First-principles data

formula & space group & case & theory & volume [A^3/atom] & expt. \\
\hline
cubic PtTi$_3$ & Pm$\bar{3}$n & - & r2SCAN meta-GGA & 16 & volume = 15.91 Å³/atom (diffraction) \\
tetragonal bismuth copper oxyselenide & P4/nmm & - & HSE06 hybrid DFT & 17 & - \\
orthorhombic PtCuS$_2$ & Pmna & - & r2SCAN meta-GGA & 18 & - \\
monoclinic GaCd$_2$AgS$_4$ & P2 & - & r2SCAN meta-GGA & 23 & GaCd2AgS4 (Pmn21): volume = 23.30 Å³/atom (293 K, diffraction) \\
orthorhombic IrLiO$_3$ & Pmma & - & r2SCAN meta-GGA & 10 & - \\
Al2GeSe & I-42d & - & r²SCAN+rVV10 & 24 & - \\
Be8CoAl8Si7N24 & P1 & - & r2SCAN meta-GGA & 9 & - \\
Li2HgSBr2 & Cmc21 & - & HSE06+D3 & 24 & - \\
orthorhombic ZnRhSc & Cmcm & - & r2SCAN meta-GGA & 17 & - \\
cubic Ni$_{16}$Mn$_6$Si$_7$ & Fm$\bar{3}$m & - & r2SCAN meta-GGA & 12 & volume = 11.96 Å³/atom (diffraction) \\
La8Hf15MoIr16 & P-4m2 & no spin & r2SCAN meta-GGA & 22 & - \\
tetragonal Cd$_4$Zr$_3$ & I4/mmm & - & r²SCAN+rVV10 & 21 & - \\
hexagonal Rh$_3$Ni$_2$La & P6/mmm & - & r2SCAN meta-GGA & 16 & - \\
tetragonal GaY$_5$Se$_4$ & I4/m & - & r2SCAN meta-GGA & 24 & - \\
UPt2Zn4 & P42/mnm & - & r2SCAN meta-GGA & 17 & - \\
monoclinic RuNiCe$_2$ & P2$_1$/c & - & r2SCAN meta-GGA & 20 & - \\